Simulation summary

cubic TlRhNbLi [F-43m] by BLYP (remark: without LO-TO splitting) → highest zone-center phonon 342 cm⁻¹
double perovskite RuLuBa2O6, initial structure: R-3 by HSE12 (remark: not the ground state) → largest spin moment on one atom 2.194 μB; vs experiment: ordered moment = 2.06 μB (powder, for Ru, neutron diffraction)
triclinic C3H6N8 [P-1], +2% biaxial strain parallel to (001) by rVV10 → volume 8.7 Å³ per atom; vs experiment: unstrained C3H6N8 (P-1): volume = 8.57 Å³/atom (150 K, diffraction)
rhombohedral Sn4PdAu2 [R-3m] by r2SCAN meta-GGA → bulk modulus 85 GPa
tetragonal TiZnCdSe4 [I-4] by r2SCAN meta-GGA → lattice constant a 5.799 Å, lattice constant c 11.14 Å, density 4.802 g/cm³, mean distance to the nearest neighbour 2.448 Å
tetragonal Al4Pd5Mg [P4/mmm] by OFR2 → density of states within about 0.2 eV of the Fermi level 0.338 states/eV per atom
Mn4GaC2As [P-6m2], at 4.5 GPa by mTASK → magnetic moment 1.36 μB per atom
tetragonal Ru6Nb2Ta3Hf [P4mm] by HISS → density of states within about 0.4 eV of the Fermi level 0.403 states/eV per atom
Nb2O5 [Pmma] by DFT (PBEsol) → electron effective mass 0.52 electron masses; vs experiment: Nb2O5 (phase not stated): electron mass = 3 m_e (density-of-states)
hexagonal CsPbCO3H [P-6m2], at 3 gigapascals by WC → calculated band gap 0.96 eV
orthorhombic Pt2Fe3Rh2Ir [Fmmm], using the IrRh2Fe3Co2 cell parameters by r2SCAN meta-GGA → density of states within about 0.2 eV of the Fermi level 0.489 states/eV per atom, spin polarisation near the Fermi level 7.11 %, largest spin moment on one atom 3.093 μB
orthorhombic SrO2 [Pnma], -1.6% biaxial strain parallel to (001) by DFT (PBEsol) → onset of strong absorption (10 per μm) 5.634 eV, reflectance at 589 nm 8.018 %, refractive index at 589 nm 1.790, extinction coefficient at 589 nm 0.000, refractive index at 193 nm 2.085, extinction coefficient at 193 nm 0.228